Simulation summary

* Ge2Sb2S2Te3 [Cm]: GGA-PBE theoretical E<sub>g</sub>^dir 0.363 eV
* PtTa<sub>3</sub>Si<sub>4</sub> [Pm]: LDA (remark: doubtful: it includes the strain energy of another functional's geometry) heat of formation -0.4 eV per atom
* bct elemental tin [I4/mmm]: revPBE mean atomic volume 29 Å3/atom [measured: volume = 29.51 Å³/atom (diffraction)]
* TaSbO<sub>5</sub> [I4mm], at 20 GPa: GGA-PBE volume change -15.73 %